Simulation summary

| formula | symmetry | case | observed | functional | remark | result |
|---|---|---|---|---|---|---|
| Co6NiTa2V2 | P3m1 | - | - | BEEF-vdW | - | DOS near EF (about ±0.4 eV) 1.005 states/eV per atom |
| Cu2CoPbSe4 | I-42m | - | - | LDA | - | magnetic moment 0.29 μB per atom |
| V6CrFe | Cmmm | at 5 GPa | - | r²SCAN-L | - | calculated energy band gap 0.00 eV |
| KZrS2 | R-3m | - | - | GGA-PBEsol | - | DOS near EF (about ±0.2 eV) 0.419 states/eV per atom; average Fermi velocity 4.995 10⁵ m/s; Hill shear modulus 38.46 GPa; VRH Young's modulus 95.61 GPa; C11 119.5 GPa; C12 30.79 GPa |
| ordered W0.75Mo0.25O3 | I4mm | (110) plane strained biaxially by +2% | - | GW (G₀W₀@r²SCAN) | - | calculated direct gap Eg,dir 1.105 eV |
| Rh5Ni4 | C2/m | - | - | GGA-PBEsol | doubtful | magnetic moment 0.25 μB per atom |
| Ba4SbTe2Cl | I4/mmm | - | - | SG4 | - | softest optical mode frequency at q = 0 (negative if unstable) 33.85 1/cm |
| ZrSn2S4Se2 | Cm | - | - | CAM-B3LYP | - | calculated energy band gap 3.81 eV |
| Hf3S4Te2 | P3m1 | - | - | HSE06+D3(BJ) | - | DOS near EF (about ±0.2 eV) 0.105 states/eV per atom |
| ordered GeS0.25Se0.75 | Pm | ε_[010] = -2%, uniaxial | GeS0.25Se0.75 (alloy, Pnma): band gap 1.27 eV (nanostructure, diffuse reflectance) | PBE0 | - | calculated energy band gap 2.07 eV |
| Mn2GeI6 | P-31m | - | - | rev-vdW-DF2 | - | formation energy -0.66 eV/atom |
| BaOsF6 | R-3m | at 10 GPa | - | HSE06 | - | magnetic moment 0.25 μB per atom |
| K3AuSn4 | Pmmn | at 1 GPa | - | GGA-PBEsol | - | calculated energy band gap 0.31 eV |
| ordered AgAl0.5Ga0.5Se2 | I-4 | - | - | r²SCAN | - | V/N 24.7 Å^3/atom |
| ordered Zr0.5Hf0.5S1.5Se0.5 | Cm | - | - | rev-vdW-DF2 | - | hole effective mass (harmonic mean over directions) 0.305 m_0 |
| Zr2Se3 | R-3 | - | - | rVV10 | - | DOS near EF (about ±0.2 eV) 0.471 states/eV per atom |